DFT results

* LuNi2Si2 in I4/mmm: HSE03+SOC V/N 14 Å³ per atom
* RuLiO3 in Pmmm: HSE06 calculated E_gap 0.0 eV
* tetragonal CdSiN₂ in I-42d, 20 GPa: PBEsol lowest zone-center optical phonon frequency (negative if imaginary) 128.2 cm-1, ⟨ε∞⟩ 5.558, mean long-wavelength refractive index 2.357
* tetragonal FrInO₂ in I-42d, -2% strain applied along the [100] axis: r2SCAN lowest zone-center optical phonon frequency (negative if imaginary) 56.79 cm-1, ⟨ε∞⟩ 3.712, mean long-wavelength refractive index 1.927
* rhombohedral Li₂CaPbBr₆ in R3: LC-ωPBE+SOC calculated E_gap 8.7 eV
* Cu3Sc3SiSe8 in P-4: PET-OMAD-S (machine-learned potential) lowest zone-center optical phonon frequency (negative if imaginary) 39.42 cm-1
* cubic Ti₆Ga₂C in Fm-3m: PBEsol ρ 5.478 g/cm3, mean nearest-neighbour distance 2.246 angstrom, average distance from the C site to its 6 nearest neighbors 2.069 angstrom
* scheelite scandium vanadate: r2SCAN formation energy -3.1 eV per atom
* SnGeO4 in Pmmm: MACE-MPA-0 (machine-learned potential) (remark: without LO-TO splitting) top zone-centre optical mode 802 cm-1
* tetragonal MgAl₂Te₄ in I-4: HSE06 (remark: doubtful) average electron effective mass 0.27 m0
* trigonal In₃As₂Sb in P31m: PET-OMat-S (machine-learned potential) Hill-averaged shear modulus GH 21.89 GPa, Hill-averaged Young's modulus 55.75 GPa, elastic modulus C11 72.53 GPa, elastic modulus C12 30.48 GPa, elastic modulus C13 18.94 GPa, elastic modulus C33 87.48 GPa
* tetragonal Li₂GaAlO₄ in I-4: WC average electron effective mass 0.43 m0
* rock salt boron nitride: r2SCAN V/N 5 Å³ per atom; vs experiment: BN (F-43m): volume = 5.91 Å³/atom (diffraction)
* L21 TaCo₂Al: WC D(E) averaged from about 0.2 eV below to about 0.2 eV above EF 0.381 states/eV per atom, average Fermi velocity 3.150 10⁵ m/s, electron spin polarization in an energy window around EF 30.62 %, largest single-site spin moment (m_max) 0.992 Bohr magnetons; vs experiment: ordered moment = 0.75 μB (for Co)
* tetragonal BeHgZn₂S₄ in I-42m: EV93 average electron effective mass 0.27 m0
* rhombohedral Cd₅SSe₂Te₂ in R3m: LDA formation energy -0.4 eV per atom
* orthorhombic SrLaAgSe₃ in Cmcm: PBEsol lowest zone-center optical phonon frequency (negative if imaginary) 37.32 cm-1
* tetragonal MgZnO₂ in P4/mmm, -1.5% strain applied along the [110] axis: rigid-ion Morse (force field) V/N 9 Å³ per atom
* tetragonal CuNbAl₂ in P4/mmm: LAK formation energy -0.4 eV per atom
* Sr6SiGeO2 in Imm2: revPBE0 calculated direct band gap 1.294 eV
* trigonal In₂Ga₂S₃Se in P3m1, 4.5 GPa: LDA V/N 21 Å³ per atom
* trigonal HfMoS₃Te in P3m1, 4 GPa: LDA V/N 19 Å³ per atom
* tetragonal NbZr₂CN₂ in I4mm: PBEsol lowest zone-center optical phonon frequency (negative if imaginary) 163.0 cm-1
* orthorhombic barium disilicide in Pnma, -3% strain applied along the [010] axis: PBEsol lowest zone-center optical phonon frequency (negative if imaginary) 54.06 cm-1
* CdLa2PbO6 in R3: LDA average electron effective mass 0.54 m0
* AlB3P3As in Pm: PBEsol θD from the mean sound velocity 729.9 K
* rhombohedral Ge₃C in R-3m, under biaxial strain of +1.6% in the (0001) plane: PBEsol (remark: without LO-TO splitting) top zone-centre optical mode 628 cm-1
* tetragonal SrPbSSe in P4/mmm: HSE06 lattice parameter a 4.333 angstrom, c-axis length 6.093 angstrom, ρ 5.891 g/cm3, mean nearest-neighbour distance 3.046 angstrom
* cubic Fr₂NaInF₆ in Fm-3m: HSE06+BSE lowest direct exciton binding energy 1.654 eV, energy of the lowest optically active exciton 5.901 eV, refractive index at λ = 589 nm from the Bethe–Salpeter equation 1.621
* tetragonal ZrCuGe₂ in P4/nmm: r2SCAN+rVV10 formation energy -0.5 eV per atom
* K2NaTa3O9 in P-3m1: MACE-MPA-0 (machine-learned potential) V/N 13 Å³ per atom
* tetragonal GaAlPBi in P-4m2: PET-OMAD-S (machine-learned potential) K0 56 GPa